Simulation summary

alpha-quartz SiO2 (P3221) by WC → calculated smallest direct gap 6.102 eV [observed: SiO2 (P42/mnm): optical gap = 8.75 eV (single crystal, 290 K, optical absorption threshold)]
Cr₃Se₄ (C2/m), non-spin-polarized by LDA (remark: doubtful: it includes the strain energy of another functional's geometry) → energy relative to the ferromagnetic start -163.6 meV per Cr atom
Hg₅SeTe₄ (R3m) by PBEsol → formation energy -0.15 eV per atom
In₃AlO₆ (R3), +1% isotropic strain within the (101̄0) plane by LDA → volume 11.4 Å³ per atom
VCl2Br2 (Cm), at 3 GPa by PBE+D3(BJ) → lattice constant a 11.01 Å, lattice constant b 7.002 Å, lattice constant c 7.913 Å, density 4.161 g/cm³, mean distance to the nearest neighbour 2.323 Å, mean distance from the V site to its 7 nearest neighbours 2.541 Å
Co4NiAl5 (P4/m), -3.6% biaxial strain in the (001) plane by PBE → density of states within about 0.2 eV of the Fermi level 0.516 states/eV per atom, largest spin moment on one atom 0.000 μB, energy relative to the unstrained cell 15.11 meV/atom, mean in-plane stress, positive in tension -4.720 GPa
LiSn₃O₄ (Cmmm), under 20 GPa by PBE → lattice constant a 6.653 Å, lattice constant b 9.017 Å, lattice constant c 3.287 Å, density 7.193 g/cm³, mean distance to the nearest neighbour 2.192 Å
Sn₂GeSiO₈ (I4̄), -0.8% isotropic strain within the (110) plane by PBEsol (remark: doubtful) → hole mass (harmonic mean over directions) 7.980 m_e